Simulation summary

| Crystal | Space group | System | Method | Remark | Result | measured |
|---|---|---|---|---|---|---|
| NaSi (sodium silicide) | Fm-3m | - | PET-MAD-S 1.6 (machine-learned potential) | - | volume 24 Å³ per atom | NaSi (C2/c): volume 24.23 Å³/atom (293 K, diffraction) |
| Ga2AsSb | Cm | - | GGA-PBEsol | - | volume 21 Å³ per atom | - |
| Pd<sub>3</sub>Nb<sub>2</sub>Se<sub>8</sub> | Pbam | -3.6% uniaxial strain along [100] | HSE06@PBE | - | calculated smallest direct gap 0.991 eV | - |
| BaGe | Cmcm | +2% uniaxial strain along [001], other dimensions held | GGA-PBEsol | - | density of states at the Fermi level 0.333 states/eV per atom; energy relative to the unstrained cell 2.076 meV/atom; uniaxial stress, positive in tension 1.191 GPa | - |
| RuCuAl<sub>4</sub> | P4/mmm | at 2.5 GPa | GGA-PBEsol | - | volume 16 Å³ per atom | - |
| LaTi<sub>3</sub>Si<sub>4</sub> | Pm | -3.6% biaxial strain in the (010) plane | MACE-MPA-0 (machine-learned potential) | - | energy relative to the unstrained cell 29.80 meV/atom; mean in-plane stress, positive in tension -7.840 GPa | - |
| InGaPSb | P3m1 | +1.2% biaxial strain in the (0001) plane | PBE+D3(BJ) | - | volume 28 Å³ per atom | - |
| NaZnSn | P6<sub>3</sub>/mmc | - | SevenNet-0 (machine-learned potential) | doubtful: it relaxed to a cell whose proportions differ from the given one's by over 8%; without LO-TO splitting | highest zone-center phonon 190 cm⁻¹ | - |